At the r²SCAN+rVV10 level, Ba2CuO2Cl2 (space group I4/mmm) shows a largest atomic moment of 0.50 μB and a magnetisation of 0.00 T.

At the DFT (r2SCAN) level, Au8Sn3 (space group R-3c, No. 167) shows a volume of 20 Å³/atom.

At the DFT (r2SCAN) level, the HfTiSi4O12 (100) surface (space group C2, No. 5) shows a surface energy of 0.8 J/m2.

According to DFT (r2SCAN), the (001) surface of CuMg15S16 (space group I4/mmm) has a surface energy of 0.5 J/m2.

At the r²SCAN+U level, LiY5Mo2O12 (space group Cm, No. 8) shows a bulk modulus of 163 GPa.

According to DFT (r2SCAN), Zr3Hg (space group Pm-3n) has a shear modulus of 64 GPa and a Young's modulus of 161 GPa.

At the vdW-DF3-opt2 level, the (0001) surface of NbSe2 (space group P63/mmc) shows a surface energy of 0.2 J/m2.

At the hybrid DFT (HSE06) level, pyrochlore Sc2Ge2O7 shows a calculated least direct gap of 5.70 eV and a calculated band gap with spin-orbit coupling of 5.60 eV.

At the DFT (r2SCAN) level, the Ca7MgTi8O24 (211) surface (space group I-4m2, No. 119) shows a surface energy of 1.2 J/m2.

At the r²SCAN+U level, Ba3CaCr4(PO4)8 (space group C2, No. 5) shows a volume of 13 Å³/atom.

According to DFT (r2SCAN), FeBi2 (space group I4/mcm) has a formation energy of 0.4 eV/atom.

According to r²SCAN+rVV10, Ga2BiSe (space group I41/amd, No. 141) has a density of 7.67 g/cm³, an energy above competing phases of 198 meV/atom, a cohesive energy of 2.97 eV/atom and a states at Fermi level of 0.30 per eV per atom.

According to r²SCAN+rVV10, LiCN (space group Pnma, No. 62) has a shear modulus of 5 GPa and a Young's modulus of 12 GPa.

According to r²SCANh, BaNb2O6 (space group Pmma) has a calculated band gap of 3.1 eV. When BaNb2O6 (C2221) is measured, the band gap is 3.84 eV (powder, diffuse reflectance).

At the DFT (r2SCAN) level, Nd2CuSnO6 (space group P21/m) (remark: the crystal is unstable) shows an energy to give off O2 of 1.99 eV per molecule.

At the r²SCAN+rVV10 level, Co3PdTe8 (space group C2/m) shows a magnetic moment of 0.0 μB/atom.

According to r²SCAN+rVV10, Na3OI (space group P63/mmc) has a magnetic moment of 0.0 μB/atom.

At the r²SCAN+rVV10 level, Ag2GeTeS2 (space group Cmc21, No. 36) shows a bulk modulus of 55 GPa.

At the DFT (r2SCAN) level, Ba3SrSb2O9 (space group P63/m, No. 176) shows a magnetic moment of 0.0 μB/atom.

According to DFT (PBEsol), Sc4HfN4 (space group I4/m) has a shear modulus of 129 GPa and a Young's modulus of 312 GPa.

At the r²SCAN+rVV10 level, RbPtSn2 (space group Cmcm) shows a shear modulus of 19 GPa and a Young's modulus of 48 GPa.

At the DFT (r2SCAN) level, the Fe3AlSi2 (102) surface (space group P4/mmm, No. 123) (non-spin-polarized) shows a surface energy of 2.8 J/m2.

At the DFT (r2SCAN) level, Nb4MoSn2Si (space group I4/mcm, No. 140) shows a shear modulus of 87 GPa and a Young's modulus of 224 GPa.

According to r²SCAN+rVV10, NaCuHf2Se5 (space group Cmcm, No. 63) has a density of 6.74 g/cm³, an energy above competing phases of -4 meV/atom and a cohesive energy of 4.91 eV/atom.

At the r²SCAN+U level, Nb4VO12 (space group P1, No. 1) (remark: the magnetic order is undecided) shows a largest atomic moment of 0.76 μB, a magnetisation of 0.05 T and a lead of parallel spins over the best other order of 0.0 meV per magnetic atom.

According to DFT (r2SCAN), Mg5Ta3N8 (space group C2/m) has a magnetic moment of 0.0 μB/atom.

According to PBEsol ΔSCF, scaled to measurement, LiY(CO3)2 (space group I-42d, No. 122) has an estimated energy of Ce³⁺'s lowest 4f-5d absorption of 4.13 eV.

At the DFT (r2SCAN) level, orthorhombic LaCrO3 shows a largest atomic moment of 2.33 μB, a magnetisation of 0.00 T and a lead of parallel spins over the best other order of -80 meV per magnetic atom. Measurements on LaCrO3 (Pnma) find an ordered moment of 2.5 μB (orthorhombic perovskite, for Cr, neutron diffraction).

According to DFT (r2SCAN), the Ti2AgBe2 (210) surface (space group P4/mbm, No. 127) has a surface energy of 2.4 J/m2.

At the self-consistent phonons (a learned potential corrected by r²SCAN, on DFT's structure as the potential relaxed it when warm) level, Hf3GeO8 (space group I-42m) (temperature: 300) shows a lowest static frequency in the superlattice at 300 K by SCPH in a potential corrected to r2SCAN of 32 cm⁻¹, a static frequency of the softest mode that doubles the cell at 300 K by SCPH in a potential corrected to r2SCAN of 32 cm⁻¹, a static frequency of the lowest optical mode at Γ at 300 K by SCPH in a potential corrected to r2SCAN of 88 cm⁻¹, an anharmonicity σ, with zero-point motion, at 300 K by SCPH in a potential corrected to r2SCAN of 0.19, a volume at 300 K by SCPH in a potential corrected to r2SCAN of 10.90 Å³ per atom and a vibrational free energy at 300 K by SCPH in a potential corrected to r2SCAN of 45.9 meV per atom.

According to r²SCAN+rVV10, InSbTe4 (space group Cmc21, No. 36) has a magnetic moment of 0.0 μB/atom.

At the DFT (r2SCAN) level, CdInF5 (space group C2/c, No. 15) shows a density of 4.87 g/cm³, an energy above competing phases of 48 meV/atom and a cohesive energy of 3.75 eV/atom.